DFT results

[DFT (PBE)] CrSe2, sheet: work function = 5.52 eV
[MACE-MPA-0 (machine-learned potential)] monoclinic InGa3Al2P6 (Cm, No. 8): lowest optical phonon at the zone centre (negative if imaginary) = 64.08 cm⁻¹
[r2SCAN+rVV10] romarchite (tin monoxide), starting from Cmca polymorph 2: density of states within about 0.4 eV of the Fermi level = 0.042 states/eV per atom, energy relative to the Cmce (form 1) structure = -148.5 meV/atom
[PET-OMat-S (machine-learned potential)] trigonal NbSiC2 (P3m1, No. 156): bulk modulus = 185 GPa
[PET-MAD-S 1.6+D3(BJ) (machine-learned potential)] rhombohedral aluminum phosphide (AlP) (R-3m, No. 166): elastic constant C44 = 29.39 GPa
[DFT (r2SCAN)] tetragonal FeCoSi4 (P4/mmm, No. 123): calculated band gap = 0.00 eV
[HSE06@PBE] CdI2-type magnesium chloride: calculated smallest direct gap = 6.918 eV; vs measured: MgCl2 (R-3m): band gap 7.5 eV (estimated from Cl K X-ray emission and absorption spectra)
[PET-OMAD-S (machine-learned potential)] trigonal ZrTa (P-3m1, No. 164): lowest optical phonon at the zone centre (negative if imaginary) = -46.17 cm⁻¹
[DFT (PBE)] Mg2ZrO4 (Imma): calculated smallest direct gap = 3.881 eV
[PBE+SOC] trigonal HfMoN2 (P-3m1, No. 164): mean Fermi velocity = 3.649 10⁵ m/s
[PBE+D3(BJ)] CdHgBr2I2 (P-4m2) (remark: without LO-TO splitting): top optical phonon = 169 cm-1
[DFT (PBEsol)] trigonal ZrSi5C3Ge3 (P3m1, No. 156): density of states within about 0.4 eV of the Fermi level = 0.274 states/eV per atom
[DFT (PBEsol)] ZrSnSe4, nanosheet, uniaxial strain of +4.8% in the sheet plane, transverse to the shortest primitive vector: transverse strain in the plane = -0.806 %
[DFT (r2SCAN)] Cs2Sr8Si3S5 (Fmm2): energy of formation = -1.12 eV/atom
[DFT (PBE)] Zn5SSe3Te (Imm2), -0.8% biaxial strain in the (001) plane: energy relative to the unstrained cell = 0.713 meV/atom, mean in-plane stress, positive in tension = -0.605 GPa
[DFT (PBEsol)] orthorhombic ordered NiGe0.5Si0.5 (Pmn21, No. 31): volume = 12.5 Å³/atom